Simulation summary

## C10H8N6 (space group P21/c)
PET-MAD-S 1.6+D3(BJ) (machine-learned potential) results
atomic volume: 9.9 A^3/atom
experimental value: volume 10.30 Å³/atom (288 K, diffraction)

## AgZnIn2 (space group R-3m), -2.4% biaxial strain in the (0001) plane
PET-OMAD-S (machine-learned potential) results
atomic volume: 19.5 A^3/atom

## Ru2As2TeSe (space group P-1), at a pressure of 4 GPa
HSE06 results
atomic volume: 18.0 A^3/atom

## C12H4F4Cl2Se2 (space group P-1), uniaxially strained by -0.5% along [010]
HSE06+D3 results
atomic volume: 14.0 A^3/atom

## Zn3SrBa3Br14 (space group P31m)
r2SCAN results
atomic volume: 30.5 A^3/atom

## GaNiRu2Zr4 (space group R-3m)
PET-MAD-S 1.6 (machine-learned potential) results
atomic volume: 17.5 A^3/atom

## InAg2Ca3 (space group P4/mmm)
LDA results
atomic volume: 23.9 A^3/atom

## C5H4N2O3Se2 (space group P-1)
HSE06+D3 results
atomic volume: 12.1 A^3/atom

## VRe (space group Imma)
LDA results
atomic volume: 13.4 A^3/atom

## Li4Cl2IBr (space group I-4)
r2SCAN results
atomic volume: 24.1 A^3/atom

## TiRhAgSn (space group F-43m)
MACE-MPA-0 (machine-learned potential) results
atomic volume: 17.2 A^3/atom

## A15 Zr3Au (space group Pm-3n), -2% biaxial strain in the (110) plane
r2SCAN results
atomic volume: 20.5 A^3/atom
experimental value: unstrained Zr3Au (Pm-3n): volume 20.64 Å³/atom (diffraction)